{"formula": "monoclinic ZnCdMg2Se4", "sg": "Cm", "case": "(001) biaxial strain, ε∥ = +1.6%, ε⊥ = 0", "xc": "DFT-PBEsol", "computed direct gap Eg,dir [eV]": 1.435}
{"formula": "monoclinic HgCd3SSe3", "sg": "Pm", "xc": "r²SCAN-L", "mh* (harmonic average over directions) [m₀]": 0.186, "mixing energy relative to Cd4SSe3 and Hg4SSe3 in the Pm structure [meV/atom]": 5.640}
{"formula": "monoclinic AlIn3N4", "sg": "Cm", "xc": "DFT (r2SCAN)", "mean atomic volume [Å3/atom]": 14.8}
{"formula": "rhombohedral Zn3Cd2O5", "sg": "R-3m", "observed": "Cd0.4Zn0.6O (alloy, wurtzite, P63mc): optical gap = 2.95 eV (direct, electrodeposited polycrystalline film, optical transmission)", "xc": "DFT-PBEsol", "remark": "doubtful: the gap is so narrow that the bands may be crossed or inverted", "computed band gap [eV]": 0.03}
{"formula": "tetragonal Ga2CuAgSe4", "sg": "I-42m", "xc": "HISS+SOC", "CBM effective mass [m₀]": 0.13}
{"formula": "monoclinic GaTlMg2Li2O6", "sg": "C2", "xc": "hybrid DFT (HSE06)", "computed direct gap Eg,dir [eV]": 3.555}
{"formula": "WCoPtNi", "sg": "P-1", "xc": "MACE-MPA-0 (machine-learned potential)", "mean atomic volume [Å3/atom]": 13.2}
{"formula": "hexagonal Pd5Sr", "sg": "P6/mmm", "observed": "volume = 18.37 Å³/atom (diffraction)", "xc": "DFT-PBEsol", "mean atomic volume [Å3/atom]": 18.1}
{"formula": "orthorhombic BSe (boron monoselenide)", "sg": "Fmm2", "xc": "vdW-DF3-opt1", "mean atomic volume [Å3/atom]": 16.3}
{"formula": "orthorhombic AuLa2", "sg": "Pnnm", "case": "keeping the La2Ir lattice", "xc": "DFT-PBEsol", "near-Fermi-level density of states (DOS, window half-width ≈ 0.4 eV) [states/eV per atom]": 1.536, "intraband plasma frequency ωp (isotropic average) [eV]": 2.719, "direction-averaged ρλ [10⁻¹⁶ Ω m²]": 18.54}
{"formula": "Mg4P6As12S", "sg": "I-43m", "xc": "MACE-MPA-0 (machine-learned potential)", "E_f [eV/atom]": 0.08}
{"formula": "tetragonal GaCoMn", "sg": "I4mm", "xc": "HSE12s", "near-Fermi-level density of states (DOS, window half-width ≈ 0.2 eV) [states/eV per atom]": 0.353, "spin polarization near the Fermi level [%]": -36.72, "largest single-site spin moment (m_max) [Bohr magnetons]": 4.346}